Compound	Symmetry	Case	Theory	Remark	Result	lab value
LaBiAl2O6	R32	+3% (0001) biaxial strain	DFT (PBEsol)	-	lattice parameter a 5.530 angstrom; c-axis length 12.83 angstrom; mass per unit volume 7.300 g/cm3; mean nearest-neighbour distance 2.046 angstrom; shortest O nearest-neighbour distance 1.940 angstrom; longest center-to-vertex distance in the O coordination polyhedron 1.956 angstrom	-
B1 lanthanum antimonide	-	(001) biaxial strain, ε∥ = +2%, ε⊥ = 0	PET-OMat-S (machine-learned potential)	without LO-TO splitting	highest Γ-point phonon frequency 112 cm⁻¹	-
BaMgSn2O6	P4/mmm	-	DFT (PBEsol)	-	ΔHf -1.92 eV/atom	-
4H-SiC	P63mc	-	r2SCAN meta-GGA	-	energy relative to the R3m phase 0.20 meV atom⁻¹	-
K2TaSbO6	P4/mmm	-	DFT (PBE)	-	mass per unit volume 6.091 g/cm3; mean nearest-neighbour distance 2.174 angstrom; lattice parameter a 4.027 angstrom; c-axis length 8.019 angstrom; average of the 6 shortest interatomic distances from the Sb site 2.012 angstrom	-
Tl2TeCl6	Fm-3m	under uniaxial strain of +1% in the [001] direction	DFT-LDA	-	mean atomic volume 25.8 A^3/atom	unstrained Tl2TeCl6 (Fm-3m): volume 28.68 Å³/atom (diffraction)
Sb2SeTe2	-	free-standing 2D crystal, in-plane strain: +0.5%, biaxial	HSE06@PBE	doubtful	VBM depth below vacuum 5.22 eV	-
Pt6GeSi2	P-62m	+2% (0001) biaxial strain	PET-OMat-S (machine-learned potential)	-	mean atomic volume 15.4 A^3/atom	-
HfZr2O6	P-3m1	-	MACE-MPA-0 (machine-learned potential)	-	mean atomic volume 11.3 A^3/atom	-
ordered Al0.75Ga0.25As	P-43m	-2.25% (111) biaxial strain	DFT (PBEsol)	-	lowest zone-centre optic mode frequency (negative when imaginary) 73.47 cm⁻¹	-
Pb2ZrTiO6	Pmm2	-	DFT-LDA	-	mean electronic dielectric constant ε∞ 6.511; zero-frequency electronic refractive index (directional average) 2.552	PbZr0.5Ti0.5O3 (alloy, P4mm): refractive index 2.54 (film, ellipsometry at 633 nm); PbZr0.5Ti0.5O3 (perovskite, P4mm): electronic permittivity 5.64 (film, spectroscopic ellipsometry)
gamma-germanium nitride	Fd-3m	-	DFT (PBE)	-	mean atomic volume 10.3 A^3/atom	-